Calculated properties

Formula  Symmetry  Case  Functional  Result  measured
triclinic C₁₈H₁₄O₂S₂  P1̄, No. 2  at 1 GPa  r2SCAN+D3(BJ)  volume per atom 9.5 Å^3/atom  C18H14O2S2 (P-1) at ambient pressure: volume 10.94 Å³/atom (293 K, diffraction)
monoclinic sodium bismuth titanate  C2/m, No. 12  -  DFT-PBEsol  electron effective mass 1.51 m_e  -